Calculated properties

PBEsol+DMFT gives Ni4CoAu2In3 [Pm] a calculated electronic band gap of 0.00 eV.

vdW-DF2 gives a sheet of MgGe2I6 [C2/m] (1 layer) a calculated electronic band gap of 2.50 eV.

DFT-HSE06 gives the (10-10) surface of WCoGe [P-62m] (15.6 Å film) a calculated electronic band gap of 0.00 eV.

r2SCAN+rVV10 predicts that Cd5S4Se [I-4] has a calculated electronic band gap of 1.40 eV.

DFT-HSE06 gives a (10-10) surface slab of Zn3RhCa2 (about 9 Å thick (on the ordered crystal's own axes), with Sr for the outermost Ca) a calculated electronic band gap of 0.00 eV.

DFT-HSE06 gives the Th2N2S (11-20) surface [P-3m1] (15.9 Å film) a calculated electronic band gap of 2.34 eV.

DFT-r2SCAN predicts that the (10-11) surface of MgAg3Ga3 [R-3] (12.2 Å film) has a calculated electronic band gap of 0.00 eV.

DFT-PBEsol predicts that the Mo8V3 (1 0 0) surface [C2/m] (14.1 Å film) has a calculated electronic band gap of 0.00 eV.

DFT-HSE06 predicts that Cd4HgTe5 [I-4m2] has a calculated electronic band gap of 1.12 eV. Experimentally, Cd4HgTe5 (alloy, F-43m) has a band gap of 1.05 eV (300 K, optical transmission).

DFT-HSE06 gives the CuV4Te8 (0 0 1) surface [F-43m] (5.4 Å film) a calculated electronic band gap of 0.00 eV.

DFT-HSE06 gives the ZnCuAs (1 1 0) surface [F-43m] (8.1 Å film) a calculated electronic band gap of 0.00 eV.

HISS gives Zr6CN4O [C2] a calculated electronic band gap of 0.00 eV.

DFT-HSE06 predicts that the SnZr4C2Sb (11-20) surface [P-6m2] (6.7 Å film) has a calculated electronic band gap of 0.00 eV.

DFT-HSE06 predicts that orthorhombic InLiS2 has a calculated electronic band gap of 3.34 eV. When it is measured, the band gap is 3.59 eV (298 K).

DFT-r2SCAN predicts that the HfY2O5 (0 0 1) surface [Cmcm] (16.1 Å film) has a calculated electronic band gap of 3.62 eV.

DFT (LDA) predicts that Sn3TiTe8 [R-3m] has a calculated electronic band gap of 0.00 eV.